First-principles data

B2 FeCo (Pm-3m); PBEsol, Reuss's bound at 300 K; Reuss bulk modulus at 300 K by PBEsol 212.1 GPa [measured: bulk modulus = 188 GPa (300 K)]